Simulation summary

[HSE06] La2 Mo3 O12 [C2/c, #15]: enthalpy of formation = -2.56 eV per atom; vs measured: formation enthalpy = -4324 kJ/mol (monoclinic)
[r²SCAN] Mo2 O8 Zr1 [P-3m1, #164]: enthalpy of formation = -2.53 eV per atom
[r²SCAN] Ba1 Si2 [P6_3/mmc, #194]: enthalpy of formation = -0.43 eV per atom; vs measured: Ba1 Si2 (Pnma): formation enthalpy = -140 kJ/mol (powder, Knudsen effusion vapour pressures)
[r²SCAN] Ni12Ga6Si [R-3]: enthalpy of formation = -0.29 eV per atom
[r²SCAN] Ba1 K3 Si8 [P6/mmm, #191]: enthalpy of formation = -0.07 eV per atom
[r2SCAN+U] F6 Mg1 Mn1 Ni1 [P4_2nm, #102]: enthalpy of formation = -3.03 eV per atom
[r2SCAN+rVV10] AgCuSnTe3 [P21/m]: enthalpy of formation = -0.08 eV per atom
[r²SCAN] stannite-type Cu2CdSiTe4: enthalpy of formation = -0.23 eV per atom
[r2SCAN+U] O6 Sr3 W1 [P2_1/c, #14]: enthalpy of formation = -2.99 eV per atom
[r²SCAN] Mn2 O21 Pb7 Si6 [R3c, #161]: enthalpy of formation = -2.26 eV per atom
[r2SCAN+U] Cu2 Mg1 O4 Ti1 [C2/m, #12]: enthalpy of formation = -2.23 eV per atom
[r²SCAN] Be8 Co1 Ga1 [R-3m, #166]: enthalpy of formation = 0.01 eV per atom